First-principles data

NiFe [Pm3̄m, #221] by SevenNet-l3i5 (machine-learned potential) => atomic volume 11 Å^3/atom [lab value: NiFe (P4/mmm): volume 11.49 Å³/atom (diffraction)]
MgSc₂GeO₆ [P2₁/c, #14], at 10 GPa by r²SCAN+D3(BJ) => CBM effective mass 1.90 m_0
Au₂PbS₃ [Cc, #9], +1% uniaxial strain along [010] by PBE+D3 => directional harmonic mean hole mass ⟨1/mh*⟩⁻¹ 0.380 m_0
Cd₃HgSTe₃ [Pm, #6], +0.5% biaxial strain in the (100) plane by Stillinger-Weber (force field) => strain energy 0.420 meV atom⁻¹, ⟨σ∥⟩ (tension positive) 0.430 GPa
tantalum mononitride [I4₁md, #109] by PBEsol => directional harmonic mean hole mass ⟨1/mh*⟩⁻¹ 0.178 m_0
In₅AlP₄As₂ [P3m1, #156], -2% biaxial strain in the (0001) plane by GFN1-xTB (tight binding) => strain energy 7.697 meV atom⁻¹, ⟨σ∥⟩ (tension positive) -2.431 GPa
LiZn2O3 [C2/c], on the lattice of LiMn2O3 by HSE06 => calculated VBM–CBM gap 0.0 eV
Mg₃Ni₃As₄ [P4̄3m, #215] by PBEsol => ΔEf -0.3 eV/atom
MoSeTe, 2D slab, +3.6% biaxial strain in its plane by HSE06@PBE => calculated VBM–CBM gap 1.3 eV
Eu₂Pd₂Sn [P4/mbm, #127] by PBE+U => max. atomic spin moment ms 6.730 μ_B
LaHfPt2 [Amm2] by PET-OMAD-S (machine-learned potential) => shear modulus (VRH average) 31.07 GPa, aggregate Young's modulus Y (VRH) 84.56 GPa, polycrystalline Poisson's ratio ν (Hill average) 0.361, isotropic aggregate VP 3.212 km/s, speed of sound (shear waves, polycrystal) 1.499 km/s, elastic-constant Debye temperature TD 181.5 K
Cd5S2Se2Te [I-4m2], -4.5% uniaxial strain along [001] by r²SCANh => calculated minimum direct energy gap 1.645 eV
alpha-BFO, +0.8% uniaxial strain along [0001] by PET-OMat-S (machine-learned potential) (remark: not the ground state) => atomic volume 13 Å^3/atom [lab value: unstrained BiFeO3 (R3c): volume 12.46 Å³/atom (298 K, diffraction)]
Co₂FeAl [Fm3̄m, #225], on the lattice of Co2FeSi by r²SCAN => magnetic moment 1.3 Bohr magnetons per atom [lab value: unstrained Co2FeAl (Heusler, Fm-3m): saturation moment per atom 1.3 μB]
NbMoO₅ [Amm2, #38], -0.5% uniaxial strain along [001] by PBEsol => distance from molybdenum to the furthest atom in its first coordination sphere 2.066 Å, mean ε_trans 0.129 %
In₃AlN₄ [Cm, #8], +1.5% biaxial strain in the (001) plane by PBEsol => atomic volume 14 Å^3/atom